First-principles data

Task: estimate the WC result for AlGa2Ge (space group P4/mmm).
Answer: enthalpy of formation 0.1 eV/atom

Task: estimate the RS-DDH result for Ag2TeI6 (space group R-3).
Answer: computed lowest direct band-gap energy E_dir 2.459 eV

Task: estimate the GAM result for Y3Zn2Si (space group P4/mmm).
Answer: DOS within ~0.2 eV of EF 0.756 states/eV per atom

Task: estimate the DFT (LDA) result for CaAlF6 (space group Fm-3m) (uniaxially strained by +1.5% along [111]).
Answer: DOS within ~0.2 eV of EF 1.272 states/eV per atom, strain energy 0.154 meV atom⁻¹ and σ (uniaxial, tension positive) 0.231 GPa

Q: What does r2SCAN+rVV10 give for ZrGeS2Se2 (space group P-3m1) (remark: without LO-TO splitting)?
A: The highest Γ-point phonon frequency is 349 cm⁻¹.

Task: estimate the PBEsol+SOC result for LaAg2Si2 (space group Fmmm).
Answer: computed band gap 0.0 eV

Task: estimate the PET-OMat-S (machine-learned potential) result for CaLaAgCu (space group F-43m).
Answer: longitudinal wave speed cL in a polycrystal 3.617 km/s, polycrystalline shear wave velocity 1.924 km/s and θD from the mean sound velocity 218.7 K

Q: What does DFT (r2SCAN) give for CsRbSn2O3 (space group R-3m) (at 1.5 GPa) (remark: doubtful: two programs disagree under PBEsol)?
A: The static refractive index n(0) averaged over directions is 2.133.

Task: estimate the DD-r2SCANH+SOC result for Lu3CuO6 (space group P-1) (+3% uniaxial strain along [100]).
Answer: computed band gap 2.3 eV

Q: What does DFT (r2SCAN) give for TiPSe (space group Immm)?
A: The volume per atom is 17 A^3/atom.

Q: What does PET-MAD-S 1.6 (machine-learned potential) give for Ga4Al3N5P2 (space group Cm)?
A: The enthalpy of formation is -0.7 eV/atom.

Experiment gives GaAl2N3 (alloy, P63mc) a refractive index of 2.174 (film, in the basal plane, prism coupling at 632.8 nm).
Task: estimate the DFT (r2SCAN) result for GaAl2N3 (space group Imm2) (10 GPa).
Answer: minimum optical phonon frequency ω_min at the Γ point (imaginary modes negative) 220.6 cm⁻¹, average ε∞ 4.515 and static refractive index n(0) averaged over directions 2.125

Task: estimate the hybrid DFT (HSE06) result for CdAlSbSe (space group R3m) (-1% biaxial strain in the (0001) plane) (remark: without LO-TO splitting).
Answer: highest Γ-point phonon frequency 346 cm⁻¹

Task: estimate the SCAN result for WTaRuNi (space group Pmmm) (constrained to the WMoRuNi lattice).
Answer: net magnetic moment μ 0.0 Bohr magnetons per atom

Measurements on unstrained Ca3SiO (Imma) find a band gap of 0.87 eV (powder, diffuse reflectance).
Task: estimate the DFT (r2SCAN) result for Ca3SiO (space group Imma) (constrained to the Sr3SiO lattice).
Answer: computed lowest direct band-gap energy E_dir 0.683 eV

Q: What does PET-OMAD-S+D3(BJ) (machine-learned potential) give for LiScI4 (space group P2/m) (remark: without LO-TO splitting)?
A: The highest Γ-point phonon frequency is 292 cm⁻¹.

Measurements on Pb (Fm-3m) find a Poisson's ratio of 0.43 (approximate), a longitudinal speed of sound of 1960 m/s (298 K, rolled) and a transverse speed of sound of 700 m/s, or 0.7 km/s (rolled).
Task: estimate the DFT (PBEsol) result for hcp Pb.
Answer: single-crystal elastic constant C13 31.09 GPa, single-crystal elastic constant C33 84.48 GPa, single-crystal elastic constant C44 10.32 GPa, Poisson's ratio (Hill) 0.373, longitudinal wave speed cL in a polycrystal 2.392 km/s and polycrystalline shear wave velocity 1.076 km/s

Q: What does DFT (PBEsol) give for CuSn (space group P6/mmm) (remark: without LO-TO splitting)?
A: The highest Γ-point phonon frequency is 200 cm⁻¹.

Q: What does DFT (PBEsol) give for Pb2Cd2SeSTe2 (space group Pm)?
A: The enthalpy of formation is -0.4 eV/atom.

Task: estimate the hybrid DFT (HSE06) result for ReRh3 (space group P63/mmc).
Answer: computed band gap 0.0 eV

Task: estimate the DFT (PBEsol) result for Cs3CuF6 (space group P-1) (at 4 GPa) (remark: without LO-TO splitting).
Answer: highest Γ-point phonon frequency 503 cm⁻¹

Task: estimate the DFT (PBEsol) result for InPS2Se2 (space group C2).
Answer: minimum optical phonon frequency ω_min at the Γ point (imaginary modes negative) 49.63 cm⁻¹, average ε∞ 6.973, mean phonon thermal conductivity κph at a temperature of 300 K 1.441 W/m·K, directionally averaged lattice thermal conductivity at room temperature without isotope scattering 1.456 W/m·K and static refractive index n(0) averaged over directions 2.641

Task: estimate the DFT (r2SCAN) result for CoNiCu (space group Imm2).
Answer: DOS within ~0.2 eV of EF 0.928 states/eV per atom, ⟨vF⟩ 3.009 10⁵ m/s, near-EF spin polarization -70.17 % and maximum spin magnetic moment on a single atom 1.986 μ_B

Task: estimate the hybrid DFT (HSE06) result for B6P2AsSb3 (space group P3m1) (-1.6% biaxial strain parallel to (10-10)).
Answer: computed band gap 0.4 eV

Q: What does MACE-MPA-0 (machine-learned potential) give for Na2H2ClF3 (space group Pm) (+4.5% biaxial strain in the (001) plane, other dimensions held)?
A: The minimum optical phonon frequency ω_min at the Γ point (imaginary modes negative) is 51.42 cm⁻¹.

Q: What does DFT (LDA) give for Zn2CdHgS3Se (space group Amm2)?
A: The computed band gap is 0.7 eV.

Task: estimate the DFT (PBEsol) result for LaGa2Al2 (space group I4/mmm).
Answer: phonon-limited in-plane resistivity ρab at room temperature 21.26 μΩ·cm, e-ph resistivity at room temperature (I ∥ c) 13.54 μΩ·cm, e-ph coupling constant 0.429 and electronic mean free path at room temperature 7.661 nm

Task: estimate the SevenNet-0 (machine-learned potential) result for YGa (space group Cmcm).
Answer: minimum optical phonon frequency ω_min at the Γ point (imaginary modes negative) 80.13 cm⁻¹

Q: What does DFT (PBEsol) give for LaZnGe3 (space group I-4m2)?
A: The intraband plasma frequency ωp (isotropic average) is 4.756 eV, the basal-plane Drude plasma energy ħω_p is 4.733 eV, the intraband plasma energy for polarisation parallel to the c axis is 4.801 eV, the bulk resistivity × MFP, directional mean is 14.72 10⁻¹⁶ Ω m², the basal-plane ρλ is 14.92 10⁻¹⁶ Ω m² and the ρ0λ along c is 14.32 10⁻¹⁶ Ω m².

Q: What does DFT (PBEsol) give for SrCaAuGa (space group R3m)?
A: The DOS within ~0.2 eV of EF is 0.731 states/eV per atom, the ⟨vF⟩ is 4.060 10⁵ m/s, the shear modulus (VRH average) is 12.91 GPa, the VRH Young's modulus is 33.14 GPa, the single-crystal elastic constant C11 is 75.64 GPa and the single-crystal elastic constant C12 is 28.01 GPa.

Task: estimate the hybrid DFT (HSE06) result for BaSrHf2O6 (space group Imm2).
Answer: enthalpy of formation -3.4 eV/atom

Task: estimate the GW (G0W0 from r2SCAN) result for Cs3TlF4 (space group R3m) (-2% biaxial strain parallel to (0001)).
Answer: computed lowest direct band-gap energy E_dir 7.231 eV